First-principles data

Calculations on Mo₂TiPtSe₈ (molybdenum titanium platinum selenide) [#10] (under 2 GPa) with HSE06 yield a theoretical bandgap energy of 0.00 eV.
Calculations on Zr₂RuSi₃ (zirconium ruthenium silicide) [#194] with vdW-DF3-opt1 yield a theoretical bandgap energy of 0.00 eV.
With PBEsol, we obtain for intermetallic Cr₃FeAl₄ [#123] (remark: not the ground state) a theoretical bandgap energy of 0.00 eV.
Calculations on intermetallic Mn₄Ni₅ [#139] (-1.5% (001) biaxial strain) with PBEsol+DMFT (remark: not the ground state) yield a theoretical bandgap energy of 0.00 eV.
Calculations on CsScS₂ (cesium scandium sulfide) [#194] with HSE06 yield a theoretical bandgap energy of 2.69 eV.
Calculations on TlVBr₆ (thallium vanadium bromide) [#216] with evGW@r2SCAN yield a theoretical bandgap energy of 2.81 eV.
With HSE06, we obtain for Ba₂FePbO₆ (barium iron lead oxide) [#225] (under 3 GPa) (remark: not the ground state) a theoretical bandgap energy of 0.00 eV.
Calculations on La₂FeGaC (lanthanum iron gallium carbide) [#123] with r2SCAN yield a theoretical bandgap energy of 0.00 eV.
Calculations on BaSrZn₂Cl₈ (barium strontium zinc chloride) [#82] with HSE06 yield a theoretical bandgap energy of 6.03 eV.
With mBEEF, we obtain for Ba₂GeTe₃ [#164] (with the lattice vectors of Ba₂SnTe₃) a theoretical bandgap energy of 1.50 eV.
With r2SCAN+D3(BJ), we obtain for TaW3Se8 [Pmm2] (-1.6% biaxial strain in the (010) plane) a theoretical bandgap energy of 0.00 eV.
Calculations on L12 Ni₃Sn [#221] (+1% (001) biaxial strain, out-of-plane dimension fixed) with PBEsol+DMFT yield a theoretical bandgap energy of 0.00 eV. Experimentally, unstrained Ni3Sn (P63/mmc) has a band gap of 0 eV (a metal, no gap).
Calculations on intermetallic MnFe₃Co₂Ni₂ [#38] (under 15 GPa) with PBEsol yield a theoretical bandgap energy of 0.00 eV.
Calculations on Pb3ZnS4 [P-43m] (on the lattice of Pb3ZnSe4) with HSE06 yield a theoretical bandgap energy of 0.96 eV.
With PBEsol+DMFT, we obtain for Ni3GeSe2 [P63/mmc] a theoretical bandgap energy of 0.00 eV.
With PBEsol, we obtain for intermetallic Ti₅Ni₃ [#229] a theoretical bandgap energy of 0.00 eV.